DFT results

formula & symmetry & system & functional & V/N [Å³/atom] & observed \\
\hline
MgHf$_2$O$_5$ & Cmcm, #63 & (010) biaxial strain, ε = +0.5% & SevenNet-0 (machine-learned potential) & 13.6 & - \\
ferroelectric LiTaO$_3$ & R3c, #161 & - & PET-OMat-S (machine-learned potential) & 10.8 & volume = 10.57 Å³/atom (293 K, diffraction) \\
Cd2SSe & R3m & - & vdW-DF2 & 29.4 & - \\
Ga$_2$PAs & P3m1, #156 & - & PET-MAD-S 1.6+D3(BJ) (machine-learned potential) & 21.2 & - \\
rutile HfO2 & P42/mnm & - & PBE & 12.8 & HfO2 (P21/c): volume = 11.53 Å³/atom (diffraction) \\
MgCd$_4$O$_5$ & Cm, #8 & -1% uniaxial strain parallel to [010] & PBEsol & 15.1 & - \\
Al$_2$PAs & P$\bar{4}$m2, #115 & P$\bar{4}$m2 ordering, 67% unlike pairs & PET-OMAD-S (machine-learned potential) & 21.6 & - \\
BiSbSeTe$_2$ & C2/m, #12 & - & PBE+D3(BJ) & 30.8 & - \\
CuInSe$_2$ & Fdd2, #43 & - & MACE-MPA-0 (machine-learned potential) & 25.4 & CuInSe2 (I-42d): volume = 24.24 Å³/atom (diffraction) \\
HfTiMo$_2$S$_8$ & C2/m, #12 & - & r2SCAN & 19.5 & - \\
Li$_6$AsPO$_8$ & P23, #195 & - & SevenNet-l3i5 (machine-learned potential) & 10.3 & - \\
SrAl2SnO6 & I-42m & - & MACE-MPA-0 (machine-learned potential) & 10.7 & - \\
MnFe$_2$Ge & R$\bar{3}$m, #166 & (0001) biaxial strain, ε = +3% & SevenNet-0 (machine-learned potential) & 12.1 & - \\
Mo$_9$PtNiCu & P4mm, #99 & - & MACE-MPA-0 (machine-learned potential) & 14.9 & - \\
MnNi$_3$ & P4/mmm, #123 & -1.6% uniaxial strain parallel to [001] & MEAM (force field) & 11.3 & unstrained MnNi3 (Pm-3m): volume = 11.60 Å³/atom (diffraction) \\
Ti & Fm$\bar{3}$m, #225 & at 2 GPa & r2SCAN & 17.1 & Ti (P63/mmc) at ambient pressure: volume = 17.64 Å³/atom (diffraction) \\
CdGeP$_2$ & R3m, #160 & at 12 GPa & SevenNet-l3i5 (machine-learned potential) & 20.2 & CdGeP2 (I-42d) at ambient pressure: volume = 22.15 Å³/atom (diffraction) \\
TiZrO$_4$ & I4$_1$/a, #88 & - & MACE-MPA-0 (machine-learned potential) & 11.2 & - \\
ReMo3S8 & Pmm2 & -3% uniaxial strain along [100] & PBE+D3(BJ) & 16.8 & - \\
BaSnZr$_2$O$_6$ & I$\bar{4}$2m, #121 & - & PBEsol & 14.1 & - \\
In$_6$PAs$_5$ & P3m1, #156 & (0001) biaxial strain, ε = +1.2% & PBEsol & 28.2 & - \\
Sn & P6$_3$/mmc, #194 & - & PET-MAD-S 1.6 (machine-learned potential) & 35.6 & Sn (I41/amd): volume = 27.05 Å³/atom (diffraction) \\
PI$_3$ & R$\bar{3}$, #148 & - & PBE+D3 & 40.1 & - \\
ScTaO$_4$ & Cmmm, #65 & - & WC & 11.8 & - \\